First-principles data

Formula  Space group  System  Functional  Calculated width of the largest electronic gap close to EF [eV]  Calculated gap between the highest occupied and lowest unoccupied levels [eV]  measured
HfPtS2Se2  Imm2  -  PBEsol  0.312  0.312  -
Ba2ScTaO6  P4/mmm  N substituting for O (next to 1 Ta), 1 in 24  r²SCAN+D3(BJ)  1.365  0.000  undoped Ba2ScTaO6 (Fm-3m): band gap = 4.66 eV (powder, diffuse reflectance)
Pb4S3Se  R-3m  -  PBE  0.469  0.469  -
Mg2SiO4  Fd-3m  -  PBEsol  4.661  4.661  Mg2SiO4 (forsterite, olivine, Pnma): band gap = 8.8 eV (approximate)
SnO2  P4_2/nmc  -  PW91  0.774  0.774  SnO2 (phase not stated): band gap = 3.5 eV (approximate value, undoped n-type)
HgZn5Se6  Pm  -  PBEsol  0.585  0.585  -
ZrSiC2  P3m1  -  r²SCAN  0.649  0.649  -
KLaTi2O6  Amm2  Sc_La, sublattice concentration 1/4  LDA  2.092  2.092  -